Q: What does HSE give for Pb substituting for Cu in CuHg2InS4 (Pmn21) (1 in 4)?
A: The calculated widest gap near the Fermi level is 0.935 eV and the calculated gap between filled and empty levels is 0.000 eV.

Q: What does HSE give for Ba2ScTaO6 (P4/mmm)?
A: The calculated widest gap near the Fermi level is 4.470 eV and the calculated gap between filled and empty levels is 4.470 eV.
Experiment gives Ba2ScTaO6 (Fm-3m) a band gap of 4.66 eV (powder, diffuse reflectance).

Task: estimate the GGA-PBEsol result for Zn-site Cu (site 1 of 2) in β-ZnP<sub>2</sub> (P2<sub>1</sub>/c, #14) (1 in 8).
Answer: calculated widest gap near the Fermi level 0.505 eV and calculated gap between filled and empty levels 0.000 eV
Experimentally, undoped ZnP2 (beta, monoclinic, P21/c) has a band gap of 1.6 eV (exciton optical spectroscopy).

Q: What does DSH give for SrMgC<sub>2</sub>O<sub>6</sub> (R-3, #148)?
A: The calculated widest gap near the Fermi level is 10.02 eV and the calculated gap between filled and empty levels is 10.02 eV.

Task: estimate the GW (G₀W₀@HSE06) result for ordered Hg<sub>0.125</sub>Zn<sub>0.875</sub>Se (Pm, #6).
Answer: calculated widest gap near the Fermi level 2.031 eV and calculated gap between filled and empty levels 2.031 eV

Task: estimate the GGA-PBEsol result for Cd<sub>2</sub>Zn<sub>2</sub>Se<sub>3</sub>Te (Pm, #6).
Answer: calculated widest gap near the Fermi level 0.351 eV and calculated gap between filled and empty levels 0.351 eV

Task: estimate the MN12-SX result for Mg<sub>3</sub>Cd<sub>4</sub>Se<sub>2</sub>Te<sub>5</sub> (P1, #1).
Answer: calculated widest gap near the Fermi level 2.029 eV and calculated gap between filled and empty levels 2.029 eV

Q: What does r²SCAN give for Zr-site Nb (site 2 of 2) in ordered Hf<sub>0.25</sub>Zr<sub>0.75</sub>O<sub>2</sub> (I-42m, #121) (1 in 12)?
A: The calculated widest gap near the Fermi level is 3.299 eV and the calculated gap between filled and empty levels is 0.499 eV.